DFT results

vdW-DF3-opt2 predicts that calcite-type GaBO<sub>3</sub> has a volume of 8.7 Å³ per atom. Experimentally, it has a volume of 8.53 Å³/atom (100 K, diffraction).
DFT-r2SCAN gives WOF<sub>4</sub> [P-1] a lattice constant a of 5.099 Å, a lattice constant b of 8.695 Å, a lattice constant c of 8.724 Å, a cell angle α of 112.29 degrees, a cell angle β of 93.61 degrees and a cell angle γ of 93.71 degrees.
BLYP gives rock-salt SrO [Fm-3m] a volume of 18.1 Å³ per atom. Experiment gives SrO (Fm-3m) a volume of 14.99 Å³/atom (diffraction).
DFT (LDA) predicts that K<sub>2</sub>Mo<sub>3</sub>O<sub>10</sub> [C2/c] has an electronic permittivity of 3.56.
DFT-PBEsol predicts that CoB [Pnma] has a volume of 7.5 Å³ per atom. When it is measured, the volume is 7.86 Å³/atom (diffraction).
AM05 predicts that rutile MnF<sub>2</sub> (remark: in its own antiferromagnetic order) has a net magnetic moment of 0.00 μB per atom.
BEEF-vdW predicts that lacunar spinel GaNb<sub>4</sub>S<sub>8</sub> has a net magnetic moment of 0.00 μB per atom.
HSEsol gives GaSb a TO phonon at Γ of 232 cm⁻¹. As measured, it has a zone-centre TO phonon of 228 cm⁻¹ (table mostly at 300 K).
RPBE gives AlB2-type LuB<sub>2</sub> a lattice constant a of 3.257 Å and a lattice constant c of 3.726 Å. Experimentally, it has a = 3.246, c = 3.704 Å (hexagonal).
vdW-DF2 predicts that cubic SrGeO<sub>3</sub> has an isotropic shear modulus of 103 GPa, an isotropic Young's modulus of 245 GPa, an isotropic Poisson's ratio of 0.195, an elastic constant C11 of 236 GPa, an elastic constant C12 of 82.5 GPa and an elastic constant C13 of 82.5 GPa.
DFT-r2SCAN predicts that HgCl2 [Pnma] has a calculated band gap of 3.29 eV. When it is measured, the band gap is 4.4 eV.
MS2 predicts that NaCl-type YbTe has a TO phonon at Γ of 128 cm⁻¹. When it is measured, the zone-centre TO phonon is 98 cm⁻¹ (IR).
revPBE+D3 gives GdIn<sub>3</sub> [Pm-3m] a lattice constant a of 4.576 Å. In the lab, it shows a = 4.606 Å (powder, 297 K, X-ray diffraction).
DFT-r2SCAN predicts that ZrIrSn [P-62c] has a cohesive energy of 6.19 eV per atom.
vdW-DF3-opt2 predicts that Cs3Nb2AsSe11 [Cc] has a calculated least direct gap of 1.18 eV.
vdW-DF3-opt2 predicts that monoclinic KZn4(BO3)3 [P2/c] has a volume of 12.6 Å³ per atom. As measured, it has a volume of 12.70 Å³/atom (diffraction).
revPBE gives γ-CuBr [F-43m] a TO phonon at Γ of 102 cm⁻¹. In the lab, CuBr (F-43m) shows a zone-centre TO phonon of 125 cm⁻¹ (zincblende).
G0W0@r2SCAN, plus r2SCAN's shift by spin-orbit coupling gives Na<sub>2</sub>Ga<sub>2</sub>GeS<sub>6</sub> [Fdd2] (at the r²SCAN equilibrium geometry) a calculated band gap of 4.54 eV. Measurements on it find a band gap of 3.1 eV (orthorhombic).
MS2 gives delafossite LaCuO2 [R-3m] a volume of 17.9 Å³ per atom. Experiment gives it a volume of 18.10 Å³/atom (diffraction).
RPBE predicts that cubic NaClO<sub>3</sub> has a lattice constant a of 6.926 Å. As measured, NaClO3 (P213) has a = 6.568 Å (298 K).
DFT-PBE gives CaTi2O4-type MgCr<sub>2</sub>O<sub>4</sub> an elastic constant C33 of 350 GPa, an elastic constant C44 of 115 GPa and an elastic constant C66 of 105 GPa.
BEEF-vdW gives iron pyrite (FeS<sub>2</sub>) a net magnetic moment of 0.00 μB per atom.
r2SCAN+rVV10 gives tolbachite (CuCl<sub>2</sub>) a spin moment of Cu of 0.57 μB. Experiment gives it an ordered moment of 0.5 μB (for Cu, at 2 K, by neutron diffraction, on a powder).
AM05 gives LaB6 [Pm-3m] an isotropic shear modulus of 132 GPa, an isotropic Young's modulus of 319 GPa, an isotropic Poisson's ratio of 0.205, an elastic constant C11 of 488 GPa, an elastic constant C12 of 25.8 GPa and an elastic constant C13 of 25.8 GPa. Experimentally, it has a Young's modulus of 400 GPa, a Poisson's ratio of 0.2, a C11 of 453.3 GPa (single crystal, 300 K, sound velocity) and a C12 of 18.2 GPa (single crystal, 300 K, sound velocity).
DFT-r2SCAN predicts that rutile FeF<sub>2</sub> has an elastic constant C33 of 183 GPa, an elastic constant C44 of 36.2 GPa and an elastic constant C66 of 81.4 GPa. Experiment gives FeF2 (P42/mnm) a C33 of 173.2 GPa (298 K).
DFT-PBE gives hexagonal Ti<sub>5</sub>Si<sub>3</sub> an elastic constant C33 of 268 GPa, an elastic constant C44 of 92.8 GPa and an elastic constant C66 of 84.8 GPa. Measurements on it find a C33 of 268 GPa (hexagonal Ti5Si3, 298 K), a C44 of 93 GPa (hexagonal Ti5Si3, 298 K) and a C66 of 89.3 GPa (single crystal, rectangular parallelepiped resonance).
RPBE gives half-Heusler LuPtBi a longitudinal speed of sound of 3.30 km/s, a transverse speed of sound of 1.75 km/s and a Debye temperature of 198 K. Experimentally, it has a Debye temperature of 190 K (cubic half-Heusler, calorimetric, specific heat).
LAK gives gamma-Ni<sub>31</sub>Si<sub>12</sub> a lattice constant a of 6.674 Å and a lattice constant c of 12.340 Å. In the lab, it shows a = 6.671 Å (trigonal P321, diffraction).
r2SCAN+D3 gives CsSmGeSe<sub>4</sub> [P2<sub>1</sub>2<sub>1</sub>2<sub>1</sub>] a formation energy of -1.37 eV per atom.
AM05 predicts that Au<sub>2</sub>HfAl [Fm-3m] has a formation energy of -0.53 eV per atom.
DFT-r2SCAN gives Na<sub>2</sub>ZnSn<sub>2</sub>S<sub>6</sub> [Fdd2] a lattice constant a of 13.073 Å, a lattice constant b of 23.717 Å and a lattice constant c of 7.335 Å. Measurements on Na2ZnSn2S6 (Fdd2) find a = 12.951, b = 23.58, c = 7.285 Å (293 K, diffraction, on the paper's own axes).
B3LYP gives Tl<sub>3</sub>TaS<sub>4</sub> [I-43m] a formation energy of -0.90 eV per atom.